formula	symmetry	system	functional	remark	result	expt.
CdIn2Se4	P-42m	Na substituting for Cd, under +1% of biaxial strain in the (001) plane, 1 in 4	GGA-PBEsol	-	lattice parameter a 5.840 Å; unit cell dimension c 5.943 Å; mean dopant-site bond length (CN = 4) 2.789 Å; per-atom volume change ΔV/V_0 1.595 %	-
carbon (C)	R-3m, No. 166	sheet, 2 layers	rVV10	-	lowest ω_opt(Γ) (< 0 if imaginary) -36.14 cm⁻¹	-
ordered Sn0.5Ge0.5Se2	P2/m, No. 10	sheet, 2 layers	LDA	-	ionization potential 5.78 eV	-
TiSi	Cmmm	(010) surface, 6.1 Å film	LDA	-	density of states within about 0.2 eV of the Fermi energy 0.735 states/eV per atom	-
cobalt (Co)	Fd-3m, No. 227	(001) surface, 6.0 Å film	GGA-PBE	-	spin polarisation in the vicinity of the Fermi level -72.34 %; highest spin moment of any atom 1.896 Bohr magnetons	-
TaNbC	C2/m	neutral C vacancy, under +1.5% of biaxial strain in the (11-20) plane, 24-atom cell, from the pure elements	optB88-vdW	doubtful: it includes the strain energy of another functional's geometry	energy of formation 3.24 eV	-
SnPtS2Se2	Pm	Sb substituting for Sn, 1 in 4	PBE+D3(BJ)	-	lattice parameter a 5.333 Å; b-axis lattice constant 3.727 Å; unit cell dimension c 6.404 Å; mean dopant-site bond length (CN = 6) 2.679 Å; per-atom volume change ΔV/V_0 -0.608 %	-
Ga3PO7	R3m, No. 160	N replacing O (N_O) (1-fold site), 1 in 21	GGA-PBE	-	total magnetic moment per cell 1 Bohr magnetons; highest spin moment of any atom 0.555 Bohr magnetons	-
(010)-oriented TaNb2CN2 surface	Immm, No. 71	6.6 Å film	r2SCAN+rVV10	-	density of states within about 0.2 eV of the Fermi energy 0.580 states/eV per atom	-
zirconium mononitride (ZrN)	P63/mmc, No. 194	(10-10) surface, 11.1 Å film	WC	-	density of states within about 0.2 eV of the Fermi energy 0.381 states/eV per atom	-
Ge4NF4Cl	Cm, No. 8	-	rVV10	-	average layer-to-layer distance 5.077 Å	-
(11-20)-oriented ordered AlP0.8As0.2 surface	R3m, No. 160	3.9 Å film	GGA-PBE	-	CBM depth below vacuum 3.74 eV	-
indium aluminum phosphide (In2AlP3)	P3m1, No. 156	neutral In-site vacancy (V_In) (site 2 of 2), 24-atom cell	GGA-PBEsol	-	average nearest-neighbor outward relaxation at the defect site -0.297 Å; largest displacement of a host atom 0.309 Å	-
lanthanum oxyiodide (LaOI)	P4/nmm, No. 129	sheet, 2 layers	HSE	-	calculated minimum direct energy gap 4.669 eV	bulk LaOI (P4/nmm): band gap 4.82 eV (powder, diffuse reflectance)
InGa2Al3P6	Cm	-	r²SCAN	doubtful: it includes the strain energy of another functional's geometry	mixing energy relative to GaAlP2 and InAlP2 in the R3m structure -1.985 meV atom⁻¹	-
ordered Ta0.5Nb0.5C	R-3m, No. 166	-	r²SCAN	-	density of states within about 0.4 eV of the Fermi energy 0.330 states/eV per atom	-
ordered In0.5Al0.5GaO3	Cm, No. 8	-	PBE+D3(BJ)	-	CBM effective mass 0.24 mₑ	-
ordered Zn0.8Cd0.2S0.2Se0.4Te0.4	Cm, No. 8	-	PET-OMat-S (machine-learned potential)	-	modulus of rigidity (Hill average) 22.68 GPa; Young's modulus E in the Hill approximation 58.89 GPa; maximum phonon frequency at Γ (simulation cell) 273.7 cm⁻¹; mixing energy relative to Zn5SSe2Te2 and Cd5SSe2Te2 in the Cm structure 3.150 meV atom⁻¹; isotropic Poisson ratio (VRH) 0.298; polycrystalline longitudinal elastic wave velocity v_l 3.909 km s⁻¹	-
(111)-oriented L12 PdPt3 surface	-	9.1 Å film	LDA (VWN)	-	density of states within about 0.2 eV of the Fermi energy 2.025 states/eV per atom	-
Ba2SrPbO	P4/mmm	-	r²SCAN	-	formation energy per atom -1.57 eV atom⁻¹	-
indium gallium phosphide (In2GaP3)	I-4m2, No. 119	Cd replacing Ga (Cd_Ga), under -1% of biaxial strain in the (001) plane (on the ordered crystal's own axes), 1 in 5	GGA-PBEsol	-	calculated largest gap near E_F 0.855 eV; calculated gap between the highest occupied and lowest unoccupied levels 0.000 eV	-
ordered CuIn0.5Ga0.5O2	P-3m1, No. 164	Hg replacing In (Hg_In), 1 in 4	GGA-PBEsol	-	lattice parameter a 3.136 Å; unit cell dimension c 11.59 Å; mean dopant-site bond length (CN = 6) 2.277 Å; per-atom volume change ΔV/V_0 1.134 %	-
TiVO3	R3c	Pb substituting for V, 12.5% Pb	rSCAN	not the ground state	total magnetic moment per cell 21 Bohr magnetons; highest spin moment of any atom 2.346 Bohr magnetons	-
monoclinic indium monoselenide	-	sheet, 1 layer	HSE06@PBE	-	calculated band-gap energy 2.37 eV	InSe (R3m): band gap 1.55 eV (nanostructure, 4 layers, 300 K, Photoluminescence)